Formula & Space group & System & Method & Remark & Result & experiment \\
\hline
Al$_3$Ga$_2$As$_3$Sb$_2$ & P1 & - & PBE & - & calculated E$_{gap}$ (HOMO-LUMO) 0.000 eV & - \\
(100)-oriented polar orthorhombic HfO$_2$ surface & Pca2$_1$ & film thickness 5.2 Å & LDA & - & calculated energy band gap 3.9 eV & bulk HfO2 (monoclinic, P21/c): band gap = 6.0 eV (approximate) \\
(010)-oriented beta-WP$_2$ surface & - & film thickness 5.6 Å & RPBE & doubtful: it includes the strain energy of another functional's geometry & surface energy σ 1.2 J m⁻² & - \\
PbCdNa$_2$ & F$\bar{4}$3m & neutral vacant Pb site, supercell of 32 atoms & r2SCAN & - & average DOS within approximately ±0.4 eV of the Fermi level 0.196 states/eV per atom & - \\
(110)-oriented zircon VGdO$_4$ surface & - & film thickness 7.7 Å & PBE & - & maximum local spin moment 6.775 Bohr magnetons & - \\
NiAs-type ZrTe & - & - & PBEsol & - & V/N 23 Å³/atom & volume = 22.49 Å³/atom (diffraction) \\
Ga$_4$PAsSb$_2$ & Cm & - & PBEsol & - & K$_0$ 62 GPa & - \\
ScLuSi$_2$O$_7$ & C2 & - & r2SCAN & - & electron effective mass 2.10 m₀ & - \\
Si$_4$H & - & sheet & HSE06@PBE & - & valence band maximum below the vacuum level 5.1 eV & - \\
GeSb$_2$STe$_3$ & R3m & sheet, 1-layer-thick film & rev-vdW-DF2 & - & E$_{form}$ -0.1 eV/atom & - \\
WMoCaBaO$_8$ & I$\bar{4}$ & - & LDA & doubtful: it includes the strain energy of another functional's geometry & formation energy referenced to the I$\bar{4}$ phases of BaCaW$_2$O$_8$ and BaCaMo$_2$O$_8$ -1.543 meV/atom & - \\
Ni$_3$Nb & Pmmn & Nb-site Mo, site fraction 1/8 & PBEsol & - & unit cell dimension a 4.196 angstrom; lattice parameter b 5.037 angstrom; c-axis length 4.482 angstrom; mean distance between the dopant and its 12 nearest neighbours 2.545 angstrom; relative change in mean atomic volume -0.500 % & - \\
V$_3$NbO$_8$ & Cmmm & neutral native O interstitial, 24-atom cell, chemical potentials of the pure elements & PBEsol & - & formation enthalpy 0.7 eV & - \\
MoWSe$_2$Te$_2$ & P3m1 & - & r2SCAN+rVV10 & - & unit cell dimension a 3.424 angstrom; c-axis length 13.70 angstrom & - \\
ZnTe & F-43m & (110) surface, 19.3 Å film & HSE06@PBE & - & valence band maximum below the vacuum level 5.6 eV & ionisation energy = 5.75 eV ((110) face) \\
SnGeSSe$_3$ & P3m1 & - & PBE+D3(BJ) & - & unit cell dimension a 3.681 angstrom; c-axis length 11.85 angstrom & - \\